When PbSe (No. 63) is calculated with rev-vdW-DF2, the calculated band gap is 0.72 eV. Experiment gives PbSe (Fm-3m) a band gap of 0.26 eV (295 K, optical absorption edge). We ran DFT (PBEsol) on HgMgSnSe2S2 (C2) and found that its mean distance from the Mg site to its 4 nearest neighbours is 2.520 Å. We ran vdW-DF-cx on Al2Se3 (Cc) and found that its hole mass (harmonic mean over directions) is 1.079 m_e. We ran DFT (PBEsol) on Al2GaIn3N6 (No. 157) and found that its hole mass (harmonic mean over directions) is 0.336 m_e. When pyrite-type AlHO2 (uniaxially strained by +1.6% along [001]) is calculated with SCAN, the mean electron effective mass is 0.38 m_e. We ran DFT (r2SCAN) on SnPbZrTiO6 (Imm2) (-2.4% biaxial strain in the (001) plane) (remark: doubtful) and found that its mean electron effective mass is 1.17 m_e. When CdI2-type PtSe2 (+1.5% (0001) biaxial strain) is calculated with PBE+D3(BJ), the density of states within about 0.2 eV of the Fermi level is 0.246 states/eV per atom, the energy relative to the unstrained cell is 5.265 meV/atom and the mean in-plane stress, positive in tension is 2.837 GPa. We ran DFT (PBE) on Cu2HgSnSe4 (I-4) (-1% biaxial strain in the (001) plane) and found that its strain normal to the (001) plane is 1.298 %. When a 2D sheet of SSe3W2 (isotropic in-plane strain of +1%) is calculated with DFT (PBE), the energy relative to the unstrained cell is 2.697 meV/atom and the mean in-plane stress, positive in tension is 1.447 N/m. When CdCu2F8Zn (No. 66) is calculated with DFT (PBE), the largest spin moment on one atom is 0.709 μB and the energy relative to the I422 order is -1.884 meV/atom. We ran DFT (PBEsol) on GeNi2Pd2Si3 (No. 6) (+2% (001) biaxial strain) and found that its volume is 13.8 Å³/atom. We ran SevenNet-l3i5 (machine-learned potential) on HfZr2NbS8 (Pmm2) and found that its volume is 20.8 Å³/atom. When Al4MgO8Zn (No. 216) is calculated with DFT (PBEsol), the static dielectric constant is 8.5. We ran GFN1-xTB (tight binding) on AlAs3Ga3Sb (No. 8) and found that its shear modulus (Hill average) is 26.38 GPa, its Young's modulus (Hill average) is 68.72 GPa, its Poisson's ratio (Hill average) is 0.302, its Vickers hardness (empirical estimate) is 3.984 GPa, its longitudinal speed of sound in a polycrystal is 4.347 km/s and its transverse speed of sound in a polycrystal is 2.314 km/s. When O3Y2 (No. 11) is calculated with DFT (r2SCAN), the volume is 13.7 Å³/atom. In experiments on O3Y2 (Ia-3), the volume is 15.07 Å³/atom (298 K, diffraction). We ran DFT (PBEsol) on In2O3 (No. 152) (remark: doubtful: the gap is so narrow that the bands may be inverted) and found that its hole mass (harmonic mean over directions) is 1.960 m_e. When calcite-type BGaO3 is calculated with DFT (PBE), the lattice constant a is 4.632 Å, the lattice constant c is 14.43 Å, the density is 4.775 g/cm³ and the mean distance to the nearest neighbour is 1.514 Å. When it is measured, a = 4.571, c = 14.192 Å (single crystal, 293 K, single-crystal X-ray diffraction). We ran PBE0@PBE on Hf2LaNaO6 (No. 225) and found that its calculated band gap is 5.65 eV. We ran DFT (PBE) on LiNiP (No. 129) and found that its volume is 13.5 Å³/atom. We ran Stillinger-Weber (force field) on HgZnSeTe (R3m) (+2% uniaxial strain along [11-20]) and found that its energy relative to the unstrained cell is 1.888 meV/atom and its uniaxial stress, positive in tension is 1.106 GPa. When F7MnSrZn (No. 5) is calculated with PBE+U, the lattice constant a is 10.55 Å, the lattice constant b is 9.465 Å, the lattice constant c is 5.855 Å and the β of the conventional cell is 114.7 °. We ran rev-vdW-DF2 on CdS2Sn (No. 99) and found that its formation energy is -0.37 eV/atom. We ran DFT (r2SCAN) on Au3In3Zr2 (No. 38) and found that its density of states within about 0.2 eV of the Fermi level is 0.497 states/eV per atom. We ran MACE-MPA-0 (machine-learned potential) on hexagonal BaO3Ti (No. 194) ((0001) plane strained biaxially by -3%, remaining dimensions unchanged) and found that its energy relative to the unstrained cell is 28.01 meV/atom and its mean in-plane stress, positive in tension is -11.88 GPa. We ran DFT-LDA on B1 SZn (remark: doubtful: it includes the strain energy of another functional's geometry) and found that its energy relative to the P3m1 structure is 271.8 meV/atom. When AsMg3N (No. 62) is calculated with PET-OMat-S (machine-learned potential), the volume is 15.3 Å³/atom. When MoS4Se4W3 (No. 6) (uniaxially strained by -0.75% along [010]) is calculated with r2SCAN+rVV10, the hole mass (harmonic mean over directions) is 0.758 m_e. When Ge3HfO8 (No. 12) is calculated with DFT (r2SCAN), the calculated band gap is 2.56 eV. We ran LAK on Hf2O6Zr (No. 139) (remark: doubtful: it includes the strain energy of another functional's geometry) and found that its formation energy is -3.81 eV/atom. We ran DFT (r2SCAN) on IrRu (No. 123) ([001]–[110] shear strain: +2.25%) and found that its density of states within about 0.2 eV of the Fermi level is 0.843 states/eV per atom and its mean Fermi velocity is 7.235 10⁵ m/s. When Lu2S4Zn (No. 227) is calculated with HSE06@PBE, the calculated band gap is 1.65 eV. When Lu2S4Zn (olivine type, Pnma) is measured, the band gap is 3.7 eV. We ran DFT (PBE) on Ca4O5Zn (No. 139) (uniaxial ε_[001] = +3%, ε⊥ = 0) and found that its mean distance to the nearest neighbour is 2.302 Å, its shortest distance from O to its first shell of neighbours is 2.233 Å and its longest distance from O to its first shell of neighbours is 2.563 Å.